crystal & symmetry & system & experiment & theory & remark & result \\
\hline
GeBiSbTe4 & - & 2D sheet, +1% uniaxial strain in its plane, at right angles to a shortest lattice vector & - & GGA-PBE & - & E_vac − E_VBM 5.0 eV \\
In2PCl & Pmn2_1 & - & - & MACE-MPA-0 (machine-learned potential) & - & mean atomic volume 26 Å³ per atom \\
double perovskite Ba2FeMoO6 & Fm-3m & -0.75% uniaxial strain along [111] & unstrained Ba2FeMoO6 (Fm-3m): volume 13.13 Å³/atom (diffraction) & GGA-PBEsol & - & mean atomic volume 13 Å³ per atom \\
Li4Rh2HgSi & R3m & - & - & PET-OMAD-S (machine-learned potential) & - & formation enthalpy -0.4 eV per atom \\
MgW2 & Fd-3m & - & - & PET-OMAD-S (machine-learned potential) & without LO-TO splitting & highest Γ-point phonon frequency 251 1/cm \\
BeZn2 & Amm2 & - & - & TPSS & - & DOS near EF (about ±0.2 eV) 0.200 states/eV per atom \\
B20 CoSi & P213 & +1% uniaxial strain along [001] & - & GGA-PBE & - & computed bandgap energy 0.0 eV \\
SrRuO3 & Imma & - & SrRuO3 (Pnma): volume 12.08 Å³/atom (diffraction) & GGA-PBEsol & - & mean atomic volume 12 Å³ per atom \\
EuPd2Ge2 & P4/nmm & at 4 GPa & - & GGA-PBE & - & volume change -3.816 % \\
TaTe2 & Pa-3 & - & TaTe2 (C2/m): volume 26.32 Å³/atom (diffraction) & PBE+D3(BJ) & - & mean atomic volume 26 Å³ per atom \\
Hf2TiGeO8 & P2 & +0.75% uniaxial strain along [001] & - & GGA-PBEsol & - & strain energy per atom 0.207 meV atom⁻¹; longitudinal stress in uniaxial tension (+) or compression (−) 0.817 GPa \\
RuSi2 & Fm-3m & on the lattice of NiSi2 & - & GGA-PBEsol & - & DOS near EF (about ±0.2 eV) 0.610 states/eV per atom; Fermi-surface average of vF 6.451 10⁵ m/s \\
IrMn & P4/mmm & +3% uniaxial strain along [110] & - & GGA-PBEsol & doubtful & maximum local spin moment 1.098 μ_B \\
A15 V3Pt & - & +2% uniaxial strain along [001] & - & GGA-PBE & - & DOS near EF (about ±0.2 eV) 1.399 states/eV per atom; strain energy per atom 5.549 meV atom⁻¹; longitudinal stress in uniaxial tension (+) or compression (−) 6.474 GPa \\
Ga5AlAs6 & Cm & -0.5% biaxial strain in the (001) plane & - & GFN1-xTB (tight binding) & - & strain energy per atom 0.370 meV atom⁻¹; mean in-plane stress σ∥ (positive = tensile) -0.509 GPa \\
NiFe & P4mm & -1.5% biaxial strain in the (001) plane & unstrained NiFe (P4/mmm): volume 11.49 Å³/atom (diffraction) & EAM (force field) & - & mean atomic volume 10 Å³ per atom \\
ScGe2SbTe5 & P3m1 & - & - & LDA & - & mean atomic volume 28 Å³ per atom \\
TaVMoO8 & P1 & - & - & r²SCAN & - & mean atomic volume 13 Å³ per atom \\
ZrWC2 & P-6m2 & -1% biaxial strain in the (0001) plane & - & GGA-PBEsol & - & DOS near EF (about ±0.2 eV) 0.637 states/eV per atom; Fermi-surface average of vF 3.198 10⁵ m/s; strain energy per atom 4.467 meV atom⁻¹; mean in-plane stress σ∥ (positive = tensile) -6.330 GPa \\
TaTi3Si3Ge & Pm & - & - & PET-OMat-S (machine-learned potential) & without LO-TO splitting & highest Γ-point phonon frequency 445 1/cm \\
WPtSe4 & P2/m & - & - & r²SCAN+rVV10 & - & mean atomic volume 22 Å³ per atom \\
TiSn3O8 & I-42m & - & - & GGA-PBEsol & doubtful & static relative permittivity 122 \\
wurtzite CdSe & P63mc & - & volume 28.05 Å³/atom (diffraction) & SevenNet-0 (machine-learned potential) & - & mean atomic volume 30 Å³ per atom \\
Li2ZnAl & Fm-3m & - & - & GGA-PBE & doubtful & Fermi-surface average of vF 11.63 10⁵ m/s \\
WMoIr2O8 & Pmmm & - & - & GGA-PBE & - & volumetric mass density 9.727 g cm⁻³; average nearest-neighbor distance 1.986 angstrom; lattice parameter a 3.039 angstrom; b-axis lattice constant 6.598 angstrom; c-axis lattice parameter 6.745 angstrom; average Mo-site bond length (6 nearest neighbors) 2.005 angstrom \\
Zn3In2GeO8 & Cm & - & - & SevenNet-0 (machine-learned potential) & - & lowest ω_opt(Γ) (< 0 if imaginary) 76.02 1/cm \\
In5Bi3 & I4/mcm & at 1 GPa & - & r²SCAN & - & mean atomic volume 28 Å³ per atom \\
MgSnO3 & R32 & - & MgSnO3 (phase not stated): optical gap 3.38 eV (film, direct allowed, spray-deposited from 1:1 Mg:Sn solution, annealed at 500 C, Tauc plot) & HSE06@PBE & - & computed bandgap energy 4.0 eV \\
Pt3Cd3Ga2 & Pmm2 & - & - & MACE-MPA-0 (machine-learned potential) & - & mean atomic volume 18 Å³ per atom \\
InAlCdO4 & R3m & - & - & GGA-PBEsol & - & C33 290.9 GPa; C44 23.31 GPa; isotropic Poisson ratio (VRH) 0.390; polycrystalline longitudinal elastic wave velocity vl 5.898 km/s; transverse acoustic velocity vT in polycrystalline form 2.502 km/s; θD^el 365.0 K \\
Mn2Co2N & P4/mmm & -1% biaxial strain in the (110) plane & - & GGA-PBEsol & - & lattice parameter a 3.710 angstrom; c-axis lattice parameter 3.621 angstrom; volumetric mass density 8.053 g cm⁻³; average nearest-neighbor distance 1.985 angstrom; d_min(Co–first shell) 1.811 angstrom; maximum first-shell Co–neighbour separation r_max 2.647 angstrom \\
cubic perovskite BaTiO3 & - & +4.5% uniaxial strain along [001] & unstrained BaTiO3 (Pm-3m): volume 13.61 Å³/atom (diffraction) & GGA-PBEsol & - & mean atomic volume 13 Å³ per atom \\